First-principles data

LAK predicts that TiInN2 (C2/m) (under uniaxial strain of +1% in the [010] direction) has a density of states within about 0.2 eV of the Fermi level of 0.398 states/eV per atom.
DFT (PBEsol) predicts that SiTi (Fm-3m) ((001) biaxial strain, ε = -1.5%) (remark: doubtful: it includes the strain energy of another functional's geometry) has an energy relative to the unstrained cell of -3.414 meV/atom.
GW (G₀W₀@PBE) predicts that Al3PAs2 (I-4m2) (under uniaxial strain of -1.5% in the [100] direction) has a calculated band gap of 2.03 eV.
r2SCAN meta-GGA predicts that a 2D sheet of iridium oxide has a density of states within about 0.2 eV of the Fermi level of 0.845 states/eV per atom.
DFT (PBEsol) predicts that TaHf2NbC4 (Pmmm) has a density of 11.46 g/cm³, a mean distance to the nearest neighbour of 2.212 Å, a lattice constant a of 3.234 Å, a lattice constant b of 4.974 Å, a lattice constant c of 6.113 Å and a mean distance from the C site to its 12 nearest neighbours of 2.704 Å.
PBE+D3(BJ) gives WPtS4 (P2/m) a formation energy of -0.41 eV per atom.
DFT (PBE) predicts that KNa2PS4 (I-42m) (on the lattice of KAg2PS4) has a lowest optical phonon at the zone centre (negative if imaginary) of 33.68 cm⁻¹.
DFT (PBE) predicts that PdCo3 (R-3m) has a magnetic moment of 1.35 μB per atom.
MACE-MPA-0 (machine-learned potential) gives B2Al3AsSb4 (Imm2) a lowest optical phonon at the zone centre (negative if imaginary) of 45.97 cm⁻¹.
DFT-LDA gives 3R-molybdenum disulfide (under uniaxial strain of -1% in the [0001] direction) a volume of 16.7 Å³ per atom. In experiments on unstrained MoS2 (R3m), the volume is 17.73 Å³/atom (diffraction).
DFT (PBEsol) gives B-Ta2O5 (C2/c) (+0.75% biaxial strain in the (010) plane) a volume of 12.1 Å³ per atom. In the lab, unstrained Ta2O5 (Pmmm) shows a volume of 12.73 Å³/atom (diffraction).
WC predicts that ordered PbS0.5Se0.5 (Pmm2) (under uniaxial strain of +1% in the [010] direction) (remark: doubtful) has a calculated band gap of 0.26 eV. In the lab, unstrained PbS0.5Se0.5 (alloy, Fm-3m) shows a band gap of 0.33 eV (300 K).
DFT (PBEsol) gives Ti2ZnSn (Pmmm) (at 4.5 GPa) a longest distance from Ti to its first shell of neighbours of 2.972 Å and a change in volume of -3.470 %.
DFT (PBE) gives rock-salt hafnium nitride a formation energy of -1.87 eV per atom. In experiments on it, the formation enthalpy is -373.6 kJ/mol (298 K, Kubaschewski thermochemical tables).
HSEsol predicts that Pb2SnTiSe6 (Pmm2) has a calculated band gap of 0.00 eV.
PBE+D3(BJ) predicts that Al4Te2SeS (P3m1) has an electron effective mass of 0.60 electron masses.
DFT (PBEsol) predicts that AuPd3 (Pm-3m) (same cell size and shape as AuCu3) has a mean Fermi velocity of 3.480 10⁵ m/s.
rev-vdW-DF2 predicts that TaMoCN (Cm) (on the lattice of TaNbCN) has a density of states at the Fermi level of 0.145 states/eV per atom.
DFT (PBE) predicts that Co3NiSi8 (Pm-3m) ((110) in-plane biaxial strain of -4.5%, no out-of-plane cell relaxation) (remark: doubtful) has a density of states within about 0.4 eV of the Fermi level of 0.264 states/eV per atom.
EAM (force field) predicts that AlCu (Pmmn) ((010) biaxial strain, ε = +3.6%) (remark: doubtful: it relaxed to a cell whose proportions differ from the given one's by over 8%) has an energy relative to the unstrained cell of 7.592 meV/atom and a mean in-plane stress, positive in tension of 2.007 GPa.
r2SCAN meta-GGA gives CuIn2Al3O8 (Cm) (remark: doubtful: it includes the strain energy of another functional's geometry) a formation energy of -2.36 eV per atom.
PBE0@PBE gives InGaP2 (P3m1) (+1.6% uniaxial strain along [0001]) a calculated band gap of 2.30 eV. As measured, unstrained InGaP2 (alloy, F-43m) has a band gap of 1.9 eV (295 K).
MACE-MPA-0 (machine-learned potential) predicts that FeCoPtNi (Pmmm) has a shear modulus (Hill average) of 102.0 GPa, a Young's modulus (Hill average) of 262.6 GPa, a Poisson's ratio (Hill average) of 0.288, a longitudinal speed of sound in a polycrystal of 5.309 km/s, a transverse speed of sound in a polycrystal of 2.898 km/s and an elastic Debye temperature of 413.5 K.
r2SCAN meta-GGA predicts that half-Heusler ScPtSb has a volume of 21.4 Å³ per atom.